DFT results

BNi (No. 63), under biaxial strain of -2.4% in the (100) plane | PBE | cell volume per atom 8 Å³ per atom [observed: unstrained BNi (Cmcm): volume 8.02 Å³/atom (diffraction)]